Hg6STe5 (C222) | Stillinger-Weber (force field) (remark: without LO-TO splitting) | highest phonon wavenumber at q = 0 (without LO–TO splitting) 321 cm^-1
ScInS2 (R-3m) | HSE03 | theoretical bandgap energy 0.7 eV
Fr3TeSe (P-6) | PET-MAD-S 1.6 (machine-learned potential) (remark: doubtful) | bulk elastic modulus 16 GPa
TaC (Cmcm) | PET-OMAD-S (machine-learned potential) | volume per atom 12 Å³ per atom; vs lab value: TaC (Fm-3m): volume = 11.04 Å³/atom (diffraction)
Hf5ZrO6 (P-6) | PBEsol | speed of sound (longitudinal, polycrystalline) 5.755 km s⁻¹ | polycrystalline transverse sound velocity 3.317 km s⁻¹ | Debye temperature derived from elastic moduli 474.9 K
Sn2CdO2Cl2 (C2/m), on the lattice of Sn2ZnO2Cl2 | rVV10 (remark: without LO-TO splitting) | highest phonon wavenumber at q = 0 (without LO–TO splitting) 490 cm^-1
Ir4As4TeSe3 (R3) | r2SCAN | average electron effective mass 0.88 m₀
MgGa4O7 (C2/c), at 6 GPa | DD-r²SCANH | theoretical bandgap energy 6.4 eV
TiRu2RhAl2 (P4mm) | revTPSS | N(E) within ~0.2 eV of E_F 0.333 states/eV per atom
CrSn4 (Im-3m) | r2SCAN | volume per atom 26 Å³ per atom
Mg2LaAs2 (P-3m1) | PET-OMat-S (machine-learned potential) | bulk elastic modulus 63 GPa
MoSTe (R3m) | B1WC | theoretical bandgap energy 1.1 eV
MgTi2Pt3 (P4/mmm) | r2SCAN | N(E) within ~0.2 eV of E_F 0.792 states/eV per atom
MgSbSe2I (C2/m), -0.8% uniaxial strain along [100] | MACE-MPA-0 (machine-learned potential) | total energy per atom referenced to zero strain 0.192 meV per atom | uniaxial normal stress (compression negative) -0.261 GPa
zincblende BeS (F-43m), +0.75% biaxial strain in the (110) plane | r2SCAN | crystal density 2.331 g/cm³ | average nearest-neighbor distance ⟨d_NN⟩ 2.113 angstrom | minimum first-shell coordination distance d_min of S 2.113 angstrom | maximum distance from S to its first-shell neighbors 2.123 angstrom | perpendicular strain ε_⊥ along the (110) normal -0.331 %; vs lab value: unstrained BeS (cubic, F-43m): density = 2.36 g/cm³ (298 K)
Mn2CoGe (F-43m), -2% biaxial strain in the (001) plane | HSE06 (remark: doubtful: the run may have ended in a false, metastable or unconverged electronic or spin state) | magnetic moment per atom 2.3 μ_B/atom; vs lab value: unstrained Mn2CoGe (F-43m): saturation moment per atom = 0.7475 μB (polycrystal, 5 K, SQUID)
Heusler TiFe2Sn (Fm-3m) | HSEsol (remark: without LO-TO splitting) | highest phonon wavenumber at q = 0 (without LO–TO splitting) 303 cm^-1
Zr2Ir2BiSb (P-4m2) | HSE06 | lowest q = 0 optical phonon frequency ν_opt (minus sign if imaginary) 97.66 cm^-1
RaTiO3 (Pm-3m) | r2SCAN (remark: doubtful: two programs disagree under PBEsol) | direction-averaged hole mass m_h (harmonic mean) 0.580 m₀
Sc2AlN3 (I4/mmm), -1% biaxial strain in the (001) plane | MACE-MPA-0 (machine-learned potential) | volume per atom 11 Å³ per atom
SiSSe (C2/m), -3% biaxial strain in the (001) plane | HSE06+D3 | lattice parameter a 11.47 angstrom | cell parameter along the b axis 5.523 angstrom | lattice parameter c 5.731 angstrom | crystal density 2.890 g/cm³ | average nearest-neighbor distance ⟨d_NN⟩ 2.166 angstrom | minimum first-shell coordination distance d_min of S 2.120 angstrom; vs lab value: unstrained SiSSe (phase not stated): density = 2.63 g/cm³ (orthorhombic, shock-synthesised)
WMo2O8 (P-3m1) | vdW-DF-cx | volume per atom 15 Å³ per atom
Na3ZnF6 (C2/m) | PET-MAD-S 1.6 (machine-learned potential) | bulk elastic modulus 52 GPa
PbZn3Se2Te2 (Amm2) | PET-MAD-S 1.6 (machine-learned potential) | volume per atom 28 Å³ per atom